body-centered tetragonal Sn (space group I4/mmm) was studied in PET-OMAD-S (machine-learned potential), where its c44 equals 18.79 GPa, its Poisson's ratio (Hill) equals 0.428, its longitudinal wave speed cL in a polycrystal equals 2.901 km/s, its vt (polycrystal) equals 1.028 km/s and its elastic Debye temperature θD equals 117.0 K. In experiments on Sn (I41/amd), the longitudinal speed of sound is 3.3 km/s (isotropic) and the transverse speed of sound is 1.67 km/s (polycrystal, 295 K). In experiments on Sn (tetragonal, I41/amd), the Poisson's ratio is 0.33 (298 K). In experiments on Sn (white), the Debye temperature is 200 K (low temperature limit).